Calculated properties

According to r²SCAN, LiSeAsS [Cm] (+0.5% isotropic strain within the (100) plane) (remark: doubtful) has an electron band mass of 0.12 mₑ.

According to PET-OMat-S (machine-learned potential), Fe₄Mn₃Ni [Pmmm] has a mean atomic volume of 11.2 A^3/atom.

According to GGA-PBEsol, Mg₂Pb₂ZnSe₅ [Imm2] (remark: without LO-TO splitting) has a highest phonon wavenumber at q = 0 (without LO–TO splitting) of 301 1/cm.

According to GGA-PBEsol, CsDyS₂ [R3̄m] (fixed CsLuS₂ cell) has a magnetization M of 1.25 μ_B/atom.

At the PET-OMat-S+D3(BJ) (machine-learned potential) level, HfSn₄S₈Se₂ [C2/m] shows a G_VRH of 19.32 GPa, a Young's modulus (Voigt–Reuss–Hill average) of 48.53 GPa and a Voigt-Reuss-Hill Poisson ratio ν_VRH of 0.256.

At the TM level, Al₂Ti₂O₇ [C2/c] (6 GPa) shows an electron band mass of 2.22 mₑ.

According to PET-MAD-S 1.6 (machine-learned potential), tungsten pentoxide [C2/c] (-2% isotropic strain within the (001) plane) has a strain energy per atom of 10.82 meV atom⁻¹ and a mean in-plane stress σ_∥ (positive = tensile) of -6.706 GPa.

Measurements on C10H8N2S2 (P21/c) at ambient pressure find a volume of 10.94 Å³/atom (153 K, diffraction). According to r²SCAN+rVV10, C₁₀H₈N₂S₂ [P2₁/c] (3 GPa) has a mean atomic volume of 9.1 A^3/atom.

According to r²SCAN+D3(BJ), a freestanding sheet of TiSn₃Se₈ has a valence band maximum below the vacuum level of 6.05 eV.

According to HISS, MnAl [Pm-3m] (spins tetrahedral) (remark: doubtful: it includes the strain energy of another functional's geometry) has an energy difference ΔE with respect to the FM-initialised solution of 88.07 meV per Mn atom.

According to HSE12, Mg₃Hg₄Se₇ [R3m] has an electron band mass of 0.09 mₑ.

According to PBEsol+SOC, SrCoSb [P6₃/mmc] (fixed SrPdSb cell) has a magnetization M of 0.47 μ_B/atom.

At the r²SCAN level, Y3RuGa3Ge2 [P-62m] shows an electronic density of states near the Fermi level (within about 0.2 eV) of 0.286 states/eV per atom.

According to HSE06, UPdBi₂ [P4/nmm] has an electronic density of states near the Fermi level (within about 0.4 eV) of 0.448 states/eV per atom and a largest on-site spin moment of 2.527 Bohr magnetons.

According to r²SCAN, TiCo₂As₂ [P3̄m1] has an a of 3.778 Å, a unit cell dimension c of 5.866 Å, a mass density of 7.228 g/cm3, a mean nearest-neighbour (NN) spacing of 2.337 Å, a shortest center-to-vertex distance in the Ti coordination polyhedron of 2.639 Å and a largest Ti–ligand distance in the first coordination shell of 2.639 Å.

At the PET-OMat-S (machine-learned potential) level, Mn2Zn5Ga [Pbam] shows a K_0 of 31 GPa.

According to GGA-PBEsol, ScNaSnS₄ [Imma] has a mean atomic volume of 23.1 A^3/atom.

According to SevenNet-l3i5 (machine-learned potential), In₄MnPd₅ [P4/mmm] (fixed Mg₄MnPd₅ cell) has a C44 of 53.80 GPa and a Voigt-Reuss-Hill Poisson ratio ν_VRH of 0.430.

According to GGA-PBEsol, ditantalum silicide [I4/mmm] has a mean atomic volume of 16.2 A^3/atom.

At the vdW-DF2 level, NbPt₂ [Immm] shows an enthalpy of formation of -0.67 eV per atom.

According to r²SCAN, LiP₃O₈ [C2/m] has an enthalpy of formation of -2.25 eV per atom.

According to LAK, V₂Cr₃ [I4/mmm] (remark: doubtful: it includes the strain energy of another functional's geometry) has an enthalpy of formation of 0.28 eV per atom.

At the rVV10 level, SiSTe [P2/m] shows an enthalpy of formation of -0.17 eV per atom.

At the LDA level, SrY2Cl8 [P4/mmm] (remark: doubtful: it includes the strain energy of another functional's geometry) shows an enthalpy of formation of -2.50 eV per atom.

Measurements on Ga2Se3 (Cc) find a = 6.661, b = 11.652, c = 6.649 Å (X-ray powder diffraction, on the paper's own axes). At the HSE06 level, beta-gallium(III) selenide [Cc] (+0.5% uniaxial strain parallel to [010]) shows an a of 6.726 Å, a b of 11.91 Å, a unit cell dimension c of 6.691 Å, a mass density of 4.915 g/cm3, a mean nearest-neighbour (NN) spacing of 2.386 Å and a shortest center-to-vertex distance in the Ga coordination polyhedron of 2.337 Å.

According to r²SCAN+D3(BJ), C₁₁H₁₃ClN₂O [P1̄] (remark: doubtful) has an electron band mass of 5.13 mₑ.

At the GGA-PBEsol level, MgMnCu₄Zn₂ [P4/mmm] (+1.5% isotropic strain within the (100) plane) shows an electronic density of states near the Fermi level (within about 0.4 eV) of 0.366 states/eV per atom, a largest on-site spin moment of 3.429 Bohr magnetons, a strain energy per atom of 3.404 meV atom⁻¹ and a mean in-plane stress σ_∥ (positive = tensile) of 2.916 GPa.

At the vdW-DF-cx level, ordered W₀.₅Mo₀.₅Se₀.₅Te₁.₅ [P3m1] shows an enthalpy of formation of -0.24 eV per atom.

At the GGA-PBEsol level, Sr₂Pt₃Sb₄ [P4̄m2] shows an electronic density of states near the Fermi level (within about 0.2 eV) of 0.412 states/eV per atom.

At the M06-SX level, C32H16O6 [P21/c] shows a calculated electronic band gap of 1.79 eV.

At the HSE06 level, In4AlP4As [R3m] (+1% biaxial strain in the (11-20) plane) shows a mean atomic volume of 25.4 A^3/atom.

At the GGA-PBEsol level, ordered PbAgBiSe₁.₅S₁.₅ [Pm] shows an enthalpy of formation of -0.32 eV per atom.